First-principles data

Au4NbTa (Cmmm, #65); HSE12s; volume 17.1 Å³/atom
AlIn7As3Sb5 (P3m1, #156), neutral Sb-site vacancy (site 5 of 5), pure-element reservoirs, 48-atom supercell; DFT-PBEsol (remark: doubtful); formation energy E_f 1.74 eV
BaAg2BSe4 (I-42m), (100) surface, 10.2 Å film; DFT-HSE06; calculated electronic band gap 0.00 eV
RuNi4 (I4/m); DFT-PBEsol; bulk modulus K 258 GPa
Y2PdSe (R-3m); DFT-PBEsol; formation enthalpy -1.27 eV per atom
GaInScN3 (P-3m1, #164), C on the N site (next to 3 Ga and 3 In), 1 out of 24; DFT-HSE06; calculated widest band gap in the vicinity of the Fermi level 1.924 eV; calculated energy separation between the highest filled and lowest empty states 0.000 eV
GeSi12C3 (P1), neutral Si vacancy (site 9 of 12), 32-atom cell, from the pure elements; DFT-HSE06 (remark: doubtful: it includes the strain energy of another functional's geometry); formation energy E_f 1.17 eV
Zn3Ni2Ti2 (R-3m, #166); r²SCAN+rVV10; formation enthalpy -0.31 eV per atom
MgRb2Cl2Br2 (I4/mmm, #139), (100) surface plane, 10.0 Å thick film; DFT-r2SCAN; ionization potential 6.02 eV
Ni3K2S4 (Fddd, #70), (010) surface plane, 5.0 Å thick film; EV93; electron affinity χ 3.06 eV
V2Ti2C3N (R-3m, #166); DFT-PBEsol; electronic DOS in a window of about ±0.2 eV centered on the Fermi energy 0.438 states/eV per atom; G_VRH 212.2 GPa; E_Hill 517.0 GPa; elastic constant C11 578.9 GPa; elastic constant C12 148.6 GPa; elastic constant C13 188.1 GPa; vs expt.: V2Ti2C3N (alloy, Fm-3m): Young's modulus = 450 GPa (sound velocity)
TiCu4Te4 (I-42m, #121), P on the Te site, 1 out of 16; DFT (LDA) (remark: doubtful: it includes the strain energy of another functional's geometry); substitution energy E_sub 0.37 eV